DFT results

Crystal & Space group & System & Method & Remark & Result & observed \\
\hline
KPb2PCl2 & P-6m2, #187 & at p = 6 GPa & PBEsol & - & lattice constant a 3.898 Å; lattice constant c 11.26 Å; density 6.221 g/cm³; mean distance to the nearest neighbour 2.867 Å; shortest distance from Cl to its first shell of neighbours 2.920 Å; longest distance from Cl to its first shell of neighbours 3.066 Å & - \\
PdNi & P-6m2, #187 & - & PBEsol & - & lowest optical phonon at the zone centre (negative if imaginary) 124.0 cm⁻¹ & - \\
ordered As2S1.5Te1.5 & Immm, #71 & fixed Sb4S3Te3 cell & LDA & doubtful: a control may not isolate what it is meant to, or may not be quite as described & density of states within about 0.2 eV of the Fermi level 0.557 states/eV per atom & - \\
Ga4Te2SeS & P3m1, #156 & +1.2% isotropic strain within the (0001) plane & LDA & - & energy relative to the unstrained cell 2.267 meV/atom; mean in-plane stress, positive in tension 1.163 GPa & - \\
In3AlGa2N6 & P31m, #157 & - & HSE06@PBE & - & theoretical band gap 1.47 eV & - \\
Ti3NiSi4 & Pm, #6 & [010] axis strained uniaxially by +1% & LDA & - & density of states within about 0.2 eV of the Fermi level 0.483 states/eV per atom; energy relative to the unstrained cell 0.227 meV/atom; uniaxial stress, positive in tension 0.605 GPa & - \\
L21 VMn2Si & - & - & PBE & - & density of states within about 0.2 eV of the Fermi level 0.670 states/eV per atom; mean Fermi velocity 2.471 10⁵ m/s; spin polarisation near the Fermi level -44.11 %; largest spin moment on one atom 0.561 μB & - \\
CuInGeSe4 & I-4, #82 & +1% isotropic strain within the (001) plane & PBEsol & - & energy relative to the unstrained cell 0.497 meV/atom & - \\
ordered Sc0.8Al0.2N & R-3m, #166 & uniaxially strained by -1.5% along [11-20], zero transverse strain & PET-OMat-S (machine-learned potential) & - & energy relative to the unstrained cell 3.095 meV/atom; uniaxial stress, positive in tension -6.213 GPa & - \\
Mo3InSe3 & P63/m, #176 & - & LAK & - & theoretical band gap 0.00 eV & band gap 0 eV (a metal, no gap) \\
spinel ZnCr2S4 & Fd-3m & spins ferromagnetic & PBE+U & - & net magnetic moment 0.86 μB per atom & ZnCr2S4 (Fd-3m): saturation moment per atom 0.8571 μB (single crystal, in a saturating field, 1.5 K, pulsed-field magnetisation) \\
Hf4ZrW3C8 & Cm, #8 & -2.4% isotropic strain within the (001) plane & PBEsol & - & density of states within about 0.4 eV of the Fermi level 0.262 states/eV per atom; mean in-plane stress, positive in tension -15.77 GPa & - \\
zinc-blende indium arsenide & - & - & PBE & - & bulk modulus 48 GPa & bulk modulus 58 GPa \\
CdHgS2 & P-4m2 & +1% uniaxial strain along [110] & MACE-MPA-0 (machine-learned potential) & without LO-TO splitting & highest zone-center phonon frequency 254 cm⁻¹ & - \\
Zr2PtNiSi4 & Pm, #6 & - & PBEsol & - & density of states within about 0.2 eV of the Fermi level 0.290 states/eV per atom & - \\
BaAg2SnS4 & I222, #23 & +1% isotropic strain within the (001) plane & PBEsol & - & volume 24.5 Å³ per atom & unstrained BaAg2SnS4 (I222): volume 24.78 Å³/atom (diffraction) \\